Computed values

DFT-PBEsol gives Cs$_2$AgYCl$_6$ (Fm-3m) ((001) biaxial strain, ε = -1%) (remark: without LO-TO splitting) a top zone-centre optical mode of 301 cm^-1.

MEAM (force field) predicts that Fe (I4/mmm) ((110) biaxial strain, ε = -2.4%) has an atomic volume of 11.7 A^3/atom. In the lab, unstrained Fe (Im-3m) shows a volume of 11.78 Å³/atom (298 K, diffraction).

PBE+D3(BJ) gives Ca$_2$CdSnF$_8$ (P4mm) (keeping the Ca$_2$PbSnF$_8$ lattice) a mean nearest-neighbour distance of 2.237 Å and a ⟨d$_{NN}$⟩ (Cd site, 5-fold coordination) of 2.169 Å.

PET-OMat-S (machine-learned potential) predicts that FeCoGeSi (P2$_1$) has an E$_f$ of -0.32 eV per atom.

DFT-PBE gives Er$_2$Fe$_2$AlSi$_4$ (Cmce) an E$_f$ of -0.51 eV per atom.

PET-MAD-S 1.6 (machine-learned potential) gives BiGaPAs (Pmm2) (remark: without LO-TO splitting) a top zone-centre optical mode of 291 cm^-1.

DFT-PBEsol gives CuAu-ordered AlGaN$_2$ (+2% (001) biaxial strain, out-of-plane dimension fixed) a lowest optical phonon frequency at Γ (imaginary shown as negative) of 251.8 cm^-1.

DFT (LDA) predicts that TiV (P-6m2) (remark: doubtful: it includes the strain energy of another functional's geometry) has an E$_f$ of 0.25 eV per atom.

MACE-MPA-0 (machine-learned potential) predicts that ZnSiN2 (P-6m2) (remark: without LO-TO splitting) has a top zone-centre optical mode of 622 cm^-1.

DFT-PBE gives TiN (P6$_3$/mmc) (remark: doubtful) a Fermi-surface average of v$_F$ of 3.570 10⁵ m/s.

DFT-r2SCAN predicts that SrSnTi2O6 (P4mm) (remark: without LO-TO splitting) has a top zone-centre optical mode of 831 cm^-1.

SevenNet-0 (machine-learned potential) gives Mn$_2$RhCo (Fm-3m) (remark: without LO-TO splitting) a top zone-centre optical mode of 241 cm^-1.

DFT-PBEsol predicts that Si7C6Ge (Cm) has an atomic volume of 11.9 A^3/atom.

DFT (LDA) gives MgCd3Te4 (P3m1) (+3% uniaxial strain along [11-20]) a calculated bandgap of 0.87 eV.

r2SCAN+rVV10 predicts that InGaO$_2$ (Pna2$_1$) (remark: doubtful: it includes the strain energy of another functional's geometry) has an E − E(R3m) of -34.81 meV/atom.

DFT-PBEsol predicts that Ti$_2$NBr (P-6m2) ((0001) biaxial strain, ε = +2%) (remark: without LO-TO splitting) has a top zone-centre optical mode of 417 cm^-1.

PBE+D3(BJ) predicts that TaSnSe$_4$ (P-3m1) (+3% (0001) biaxial strain, out-of-plane dimension fixed) has a mean nearest-neighbour distance of 2.684 Å, a distance from selenium to the closest atom in its first coordination shell of 2.657 Å and a longest Se–neighbour distance in the first coordination sphere of 2.711 Å.

DFT (LDA) gives WZ AlAs an E$_f$ of -0.46 eV per atom. Experimentally, AlAs (F-43m) has a formation enthalpy of -27.8 kcal/mol (298 K).

DFT-PBEsol gives SrAl$_2$TiO$_6$ (P4/mmm) a CBM effective mass of 0.88 m₀.

PET-OMAD-S+D3(BJ) (machine-learned potential) gives Ga$_2$Al$_3$P$_2$As$_3$ (Imm2) (-3% (100) biaxial strain, out-of-plane dimension fixed) an energy difference ΔE with respect to the unstrained lattice of 23.19 meV/atom and a direction-averaged in-plane stress σ$_{ip}$ (positive for tension) of -6.239 GPa.

PET-OMat-S (machine-learned potential) predicts that rock-salt InN (Fm-3m) (remark: without LO-TO splitting) has a top zone-centre optical mode of 257 cm^-1. Experimentally, InN (F-43m) has a highest zone-centre phonon of 457 cm⁻¹ (film, Raman scattering).

DFT-r2SCAN gives anti-La2O3-type Mg$_3$Sb$_2$ ((0001) biaxial strain, ε = -1.5%) a length of lattice vector a of 4.499 Å, a unit-cell parameter c of 7.298 Å, a mass per unit volume of 4.107 g cm⁻³, a mean nearest-neighbour distance of 2.851 Å, a distance from antimony to the closest atom in its first coordination shell of 2.793 Å and a longest Sb–neighbour distance in the first coordination sphere of 3.085 Å. Measurements on unstrained Mg3Sb2 (P-3m1) find a = 4.57, c = 7.22 Å. Measurements on unstrained Mg3Sb2 (α, P-3m1) find a density of 4.088 g/cm³.

DFT-PBEsol predicts that HfAl$_2$ (Fd-3m) has a bulk modulus of 125 GPa.

DFT-PBEsol predicts that Pb$_2$SnTiO$_6$ (P4/mmm) (at p = 12 GPa) has an atomic volume of 12.1 A^3/atom.